La4MnOSe6 (space group P63mc) by DFT (PBEsol) → cell length a 9.655 Å, c 7.006 Å; vs measured: a = 9.76, c = 7.072 Å (153 K, X-ray diffraction)
Tl2MnSiSe4(100) surface (space group I-42m, no. 121), 4.0 Å film by r²SCAN+rVV10 (remark: not the ground state) → maximum local spin moment 4.475 Bohr magnetons
LaCu2Zn4(101) surface (space group I4/mmm, no. 139), 12.1 Å film by hybrid DFT (HSE06) → E_vac − E_F 4.42 eV
Ba4Sn3O10 (space group I4/mmm, no. 139), lead atom occupying a tin lattice site (PbSn) (site 2 of 2), 1 in 6 by DFT (r2SCAN) → energy of substitution 2.89 eV
Ba3W2O9 (space group R-3m), Rb substituting for Ba (site 2 of 2), 1 in 6 by r²SCANh → calculated largest E_g near the Fermi energy 3.380 eV, calculated occupied-unoccupied gap 0.000 eV, net spin magnetic moment per cell 1 Bohr magnetons, maximum local spin moment 0.296 Bohr magnetons
La2YAlO6 (space group P2_1/c, no. 14) by MACE-MPA-0 (machine-learned potential) → ΔH_f -3.49 eV/atom
MgMn2Cl6 (space group C2/m, no. 12), ultrathin sheet, 2 layers by DFT (LDA) (remark: not the ground state) → total magnetic moment per atom 1.11 μ_B/atom
Mo5Se8Te2, neutral Se vacancy (site 7 of 8) in a sheet, 30-atom cell by r²SCAN+rVV10 → VBM depth below vacuum 5.35 eV